Computed values

CaB2C2 (space group I4/mcm), (100) surface, 8.0 Å film; HSE12; computed electronic band gap 2.57 eV
AgGaSe2 (space group Pna21); MS-B86bl; computed electronic band gap 0.71 eV [experiment: AgGaSe2 (Pna21): band gap 1.83 eV (nanostructure, UV-vis absorption edge extrapolation)]
AgCuMgGeO4 (space group I-4, #82); vdW-DF-C09; computed electronic band gap 0.00 eV
Mg-Bi compound Mg5Bi (space group R32, #155), (10-10)-oriented surface, 8.0 Å film; HSE03; computed electronic band gap 0.00 eV
Al2Ga3P3Sb2 (space group Imm2, #44); TASK; computed electronic band gap 1.34 eV
Ag-Cu compound AgCu2 (space group I4/mmm, #139), (110)-oriented surface, 5.7 Å film; DFT (PBEsol); computed electronic band gap 0.00 eV
scandium indium nitride (ScIn2N3) (space group Immm, #71), (010)-oriented surface, 11.6 Å film; HSE06 hybrid DFT; computed electronic band gap 1.60 eV
PdPt2Te3Se3 (space group P31m, #157); rVV10; computed electronic band gap 0.00 eV
Ca4H3F5 (space group P-43m, #215); DFT-LDA; computed electronic band gap 4.49 eV
HoSF (space group P4/nmm), (100) surface, 3.7 Å film; HSE06 hybrid DFT; computed electronic band gap 4.09 eV
Hf3Zr3B3N2 (space group Cm); HSE06 hybrid DFT; computed electronic band gap 0.00 eV
AlAg2BSe4(100) (space group I-4, #82), 5.8 Å film; HSE06 hybrid DFT; computed electronic band gap 2.26 eV
In2RhIrFe2Hf2 (space group P-4m2, #115); DFT (PBEsol); computed electronic band gap 0.00 eV
Ba2PI(11-20) (space group R-3m, #166), 9.4 Å film; HSE06 hybrid DFT; computed electronic band gap 1.87 eV
GdCuOSe (space group P4/nmm), (100) surface, 3.9 Å film; HSE06 hybrid DFT; computed electronic band gap 1.86 eV
cesium mercury fluoride (Cs2HgF6) (space group Fm-3m, #225), (110)-oriented surface, 6.4 Å film; r2SCAN meta-GGA; computed electronic band gap 0.00 eV
Ru-Co-Ni compound RuCo2Ni (space group R3m, #160), (11-20)-oriented surface, 3.8 Å film; DFT (PBEsol); computed electronic band gap 0.00 eV
rubidium calcium zinc sulfide (Rb2CaZn2S4) (space group C2/m, #12), (010)-oriented surface, 5.9 Å film; HSE06 hybrid DFT; computed electronic band gap 1.69 eV
Fe-Rh-Au-Ga compound FeRh4AuGa2 (space group P4/mmm, #123); HSE12s (remark: doubtful: it relaxed to a cell whose proportions differ from the given one's by over 8%); computed electronic band gap 0.00 eV
Sr-Ag-Al compound SrAg2Al2 (space group P4/nmm, #129); HISS; computed electronic band gap 0.00 eV
beta-Po(10-11), 13.1 Å film; HSE06 hybrid DFT; computed electronic band gap 0.00 eV [experiment: bulk Po (β, simple rhombohedral, R-3m): band gap 0 eV (metallic, no gap)]
W3Cr2 (space group P4/mmm), (110) surface, 6.4 Å film; DFT (PBEsol); computed electronic band gap 0.00 eV
vanadium molybdenum germanide (VMoGe4) (space group Cmmm, #65); mBEEF; computed electronic band gap 0.00 eV
strontium bismuth oxide (SrBiO3) (space group R-3, #148), (11-20)-oriented surface, 9.1 Å film; HSE06 hybrid DFT; computed electronic band gap 1.91 eV